DFT results

Formula  Symmetry  Functional  Computed bandgap energy [eV]  experiment
Ba2Se3Zn  No. 62  HSE06  2.65  -
Cs3H7Mg2  No. 139  HSE06  3.84  -
Ag2BaS4Si  No. 121  HSE06  2.02  band gap = 2.2 eV (powder, diffuse reflectance)
La4MgMo2O12  No. 2  r²SCAN+U  1.52  -